Calculated properties

Task: estimate the r2SCAN meta-GGA result for Sc at the Ti position (next to 1 Ga, 12 Mn and 3 Ti) in Ti3Mn8Ga (#156) (on 1 of 9 sublattice sites).
Answer: a-axis length 4.690 angstrom, c-axis lattice parameter 7.740 angstrom, mean dopant–neighbour distance over the 16 closest atoms 2.815 angstrom and ΔV_atom/V_atom 0.857 %

Q: What does r2SCAN meta-GGA give for MoNi14Ga (#123)?
A: The a-axis length is 4.990 angstrom and the c-axis lattice parameter is 7.018 angstrom.

Task: estimate the r2SCAN meta-GGA result for In substituting for Au in AuCuAl (Ama2) (1 in 12).
Answer: a-axis length 4.486 angstrom, lattice parameter b 4.694 angstrom, c-axis lattice parameter 8.267 angstrom, mean dopant–neighbour distance over the 12 closest atoms 2.815 angstrom and ΔV_atom/V_atom 0.992 %

Task: estimate the HSE06 hybrid DFT result for Cu2CdSiS4 (#31).
Answer: a-axis length 7.641 angstrom, lattice parameter b 6.509 angstrom and c-axis lattice parameter 6.269 angstrom
Experiment gives Cu2CdSiS4 (Pmn21) a = 7.6, b = 6.48, c = 6.25 Å (diffraction, on the paper's own axes).

Q: What does r2SCAN meta-GGA give for Hf2Se3 (#148)?
A: The a-axis length is 6.475 angstrom, the c-axis lattice parameter is 18.84 angstrom, the crystallographic density Dx is 8.651 g/cm3, the mean nearest-neighbour distance is 2.680 angstrom and the mean nearest-neighbour (NN) distance of hafnium for a coordination number of 6 is 2.692 angstrom.

Task: estimate the r2SCAN meta-GGA result for Ba at the K position in KRhSe2 (#166) (with 14.3% barium).
Answer: a-axis length 3.897 angstrom, c-axis lattice parameter 20.95 angstrom, mean dopant–neighbour distance over the 6 closest atoms 3.220 angstrom and ΔV_atom/V_atom 0.311 %

Task: estimate the r2SCAN meta-GGA result for Zn3In2Se6 (R3).
Answer: a-axis length 7.006 angstrom and c-axis lattice parameter 19.99 angstrom

Task: estimate the r2SCAN meta-GGA result for Ag at the Ir position in NbRuIr2 (#123) (on 1 of 16 sublattice sites).
Answer: a-axis length 3.880 angstrom, c-axis lattice parameter 3.925 angstrom, mean dopant–neighbour distance over the 12 closest atoms 2.789 angstrom and ΔV_atom/V_atom 0.494 %